Simulation summary

PBE predicts that Tl6Sb5Bi [No. 115] (on the lattice of In6Sb5Bi) (remark: doubtful) has a density of states within about 0.4 eV of the Fermi level of 0.179 states/eV per atom.
TPSS gives Sr2PbTi3O9 [No. 123] (at 16 GPa) a hole mass (harmonic mean over directions) of 0.952 m_e.
PBE+rVV10L gives a two-dimensional (2D) nanosheet of SbVSe4 (on the lattice of SbNbSe4) a work function of 5.6 eV.
PBE+D3(BJ) predicts that ordered Hf0.5Ti0.5I4 [No. 3] (+1% uniaxial strain along [100]) has a volume of 38 Å³ per atom.
PBE+D3(BJ) gives VSnS4 [No. 156] a largest spin moment on one atom of 1.081 μB.
PBE gives a sheet of NiF2 (remark: doubtful) an ionization energy of 7.2 eV.
PBEsol gives KCrH3 [Pm-3m] a density of 2.749 g/cm³, a mean distance to the nearest neighbour of 2.082 Å, a lattice constant a of 3.845 Å and a mean distance from the H site to its 2 nearest neighbours of 1.923 Å.
HSE06@PBE predicts that WAs2O7 [No. 14] (+0.8% biaxial strain in the (010) plane) has a calculated smallest direct gap of 4.237 eV.
PBEsol predicts that HfPbCSn [No. 156] (on the lattice of GePbCSn) has a calculated band gap of 0.0 eV.
HSE06 gives ordered Si2.5Ge0.5N4 [No. 6] a calculated band gap of 5.7 eV.
PBEsol predicts that ordered Ta0.5Nb0.5C [No. 166] (at 1.5 GPa) has a density of states within about 0.2 eV of the Fermi level of 0.334 states/eV per atom and a mean Fermi velocity of 7.696 10⁵ m/s.
LDA predicts that Pd [Fm-3m] has a volume of 14 Å³ per atom. As measured, it has a volume of 14.75 Å³/atom (diffraction).
MACE-MPA-0 (machine-learned potential) gives ordered Mg0.25Cd0.25Zn0.5O [No. 25] a lowest optical phonon at the zone centre (negative if imaginary) of 72.89 cm⁻¹.
PBE+D3(BJ) predicts that ordered AlSe0.75S0.25 [No. 156] (on the lattice of Ga4Se3S) has an elastic constant C33 of 44.25 GPa and an elastic constant C44 of 12.74 GPa.
PBE+D3(BJ) gives MoSSe [No. 186] a calculated band gap of 0.7 eV. As measured, MoSSe (P3m1) has an optical gap of 1.68 eV (film, 1 layer, photoluminescence).
PBEsol+D3(BJ) predicts that WZ AlAs has a bulk modulus of 77 GPa. Experimentally, AlAs (F-43m) has a bulk modulus of 77.2 GPa.